{"formula": "ScSCl", "sg": "Pmmn, #59", "xc": "r2SCAN", "r2SCAN high-frequency relative permittivity": 5.00}
{"formula": "Co2CuSn", "sg": "I4/mmm", "xc": "r2SCAN", "theoretical electronic band gap [eV]": 0.00}
{"formula": "Ca₂DyRuO₆", "sg": "C2/m, #12", "xc": "HSE06", "remark": "4f levels left out", "theoretical smallest direct band-gap energy E_g,dir [eV]": 2.58}
{"formula": "alpha-strontium monoaluminate", "case": "Hᵢ center", "xc": "r2SCAN, against HSE06's band edges", "position of the defect's donor level below E_CBM [eV]": 1.88, "acceptor transition level relative to the valence band maximum [eV]": 4.07, "depth of the deepest CTL from the closest band edge [eV]": 1.88, "defect formation energy of the +1 hydrogen interstitial at the valence band edge with respect to gaseous H₂ [eV]": -1.93}
{"formula": "moganite (silicon(IV) oxide)", "xc": "r2SCAN", "formation enthalpy [eV per atom]": -3.02, "observed": "SiO2 (α-quartz): formation enthalpy = -910.7 kJ/mol, or -3.146 eV/atom (298 K, assessed for consistency with phase equilibria)"}
{"formula": "HgCd₂S₃", "sg": "Cc, #9", "case": "Ge_{S} center", "xc": "the study of a defect (r2SCAN+rVV10, along one configuration coordinate)", "Huang-Rhys factor of the defect": 64.6}
{"formula": "CaMg₂As₂", "sg": "P3̄m1, #164", "case": "Li_{Mg} center", "xc": "the study of a defect (r2SCAN, against HSE06's band edges)", "defect formation enthalpy at mid-gap E_F under the growth conditions most favourable to the defect [eV]": -0.30}
{"formula": "LiTaWO₆", "sg": "R3, #146", "xc": "HSE06", "theoretical electronic band gap [eV]": 4.18}
{"formula": "Ba2SrWO6", "sg": "R-3", "case": "(01-12) surface", "xc": "r2SCAN", "surface energy γ [J m⁻²]": 0.89}
{"formula": "Zn₃Al₂S₆", "sg": "C2, #5", "xc": "HSE06", "volume per atom [Å³ per atom]": 20.6}
{"formula": "marcasite-type chromium diantimonide", "case": "(101) facet, slab: large", "xc": "RPBE", "RPBE ΔE_ads(*H) [eV]": 0.25}
{"formula": "MgH₂ (magnesium dihydride)", "sg": "Pbca, #61", "xc": "r2SCAN+rVV10", "magnetic moment [μ_B/atom]": 0.00}
{"formula": "PbTi₂O₆", "sg": "C2/m, #12", "xc": "r2SCAN+rVV10", "K_0 [GPa]": 163}
{"formula": "CdAlSbTe", "sg": "R3m, #160", "xc": "r2SCAN", "r2SCAN high-frequency relative permittivity": 8.96}
{"formula": "Lu₃Al₅O₁₂ (lutetium aluminium garnet)", "sg": "Ia3̄d, #230", "xc": "r2SCAN", "K_0 [GPa]": 194, "observed": "bulk modulus = 189 GPa (single crystal, from single-crystal elastic constants)"}
{"formula": "FeB", "sg": "Cmcm", "case": "(111) surface, sites: 1", "xc": "RPA, on RPBE's structures", "RPA adsorption energy of H [eV]": -0.23, "adsorption energy of CO in the random phase approximation [eV]": -0.87, "RPA adsorption energy of H relative to that of CO [eV]": 0.65}